formula	symmetry	theory	result	experiment
scheelite-type BaMoO4	-	r2SCAN0	formation energy from the elements -2.71 eV atom⁻¹	formation enthalpy = -1550 kJ/mol (scheelite, tetragonal, powder, 298.15 K, solution calorimetry)
Ba2CuTeO6	C2/m	PBE+D3	formation energy from the elements -1.84 eV atom⁻¹	-
CuHg(SeO3)2	P21/c	SCAN	formation energy from the elements -0.77 eV atom⁻¹	-
FeTe2O5Br	P21/c	r2SCAN0	total magnetic moment per atom 0.00 Bohr magnetons per atom	-
tetragonal CsAuCl3 perovskite	-	GGA-PBE	formation energy from the elements -1.10 eV atom⁻¹	-
NaBrO3	P2_13	optB86b-vdW	longitudinal sound velocity 4.12 km s⁻¹; transverse speed of sound 2.38 km s⁻¹; TD 319 K	longitudinal speed of sound = 3.954 km/s (cubic, single crystal, 298 K, Hill average of single-crystal constants, adiabatic, ultrasonic pulse), transverse speed of sound = 2.236 km/s (cubic, single crystal, 300 K, Hill average of single-crystal constants, adiabatic, ultrasonic pulse), Debye temperature = 247 K
Pd(IO3)2	Pbca	r2SCAN+D4	formation energy from the elements -0.34 eV atom⁻¹	-
cubic Laves phase NbCo2	-	r2SCAN+D4	unit-cell parameter a 6.763 Å	a = 6.769 Å (C15, powder, XRD Rietveld)